Calculated properties

| formula | symmetry | case | experimental value | method | remark | result |
|---|---|---|---|---|---|---|
| Mn1 O1 | No. 166 | - | ordered moment = 4.45 μB (AF rB1 (rhombohedrally distorted B1), for Mn) | GGA-PBE | - | maximum spin magnetic moment on a single atom 4.322 μ_B |
| hexagonal Gd2O3 | No. 164 | (0001) slab, film thickness 17.5 Å | - | GGA-PBEsol | - | maximum spin magnetic moment on a single atom 6.761 μ_B |
| Cu1 Mg1 O3 | No. 148 | (0001) slab, film thickness 4.6 Å | - | r2SCAN meta-GGA | - | maximum spin magnetic moment on a single atom 0.533 μ_B |
| Fe1 La2 O2 S2 | No. 12 | - | - | GGA-PBEsol | - | maximum spin magnetic moment on a single atom 3.348 μ_B |
| Cd1 Cu1 Mg2 O6 Zn2 | No. 8 | - | - | PBE+D3 | - | maximum spin magnetic moment on a single atom 0.583 μ_B |
| Co2 Li1 O4 | No. 74 | - | - | HSE06 hybrid DFT | - | maximum spin magnetic moment on a single atom 2.981 μ_B |
| CrCl3 | C2/m | - | CrCl3 (R-3): ordered moment = 2.86 μB (single crystal, for Cr, 5.5 K, single-crystal neutron diffraction) | HSE03 | - | maximum spin magnetic moment on a single atom 3.005 μ_B |
| Cr1 S3 Si1 | - | nanosheet | - | WC | not the ground state | maximum spin magnetic moment on a single atom 2.736 μ_B |
| cubic double perovskite Ba2NaOsO6 | - | substitutional Cs impurity at the Ba site (CsBa), 1 out of 8 | - | r2SCAN meta-GGA | - | maximum spin magnetic moment on a single atom 0.327 μ_B |
| Ca3 Mn1 O4 | No. 12 | - | - | PBE+U | - | maximum spin magnetic moment on a single atom 4.578 μ_B |
| ZnCuF4 | I4/mcm | - | - | HSE06 hybrid DFT | - | maximum spin magnetic moment on a single atom 0.822 μ_B |
| Cr1 F6 V1 | No. 148 | - | - | DFT-LDA | - | maximum spin magnetic moment on a single atom 2.424 μ_B; modulus of rigidity (Hill average) 44.34 GPa; Hill-averaged Young's modulus 108.8 GPa; highest Gamma-point phonon wavenumber of the calculated cell 544.3 cm⁻¹; Poisson's ratio (Hill) 0.227; polycrystalline longitudinal sound velocity 5.461 km s⁻¹ |
| S4 Se4 Sn1 Ti2 V1 | - | nanosheet | - | HSE06 hybrid DFT | - | maximum spin magnetic moment on a single atom 1.205 μ_B |
| Sr6MgCdIr2O12 | R32 | - | - | GGA-PBE | - | maximum spin magnetic moment on a single atom 0.540 μ_B |
| F4 Fe1 Mg1 | No. 65 | (100) slab, film thickness 10.0 Å | - | HSEsol | - | maximum spin magnetic moment on a single atom 3.465 μ_B |
| Cl1 Fe1 O1 | No. 59 | nanosheet, 2-layer-thick film | - | LDA+U | - | maximum spin magnetic moment on a single atom 4.088 μ_B |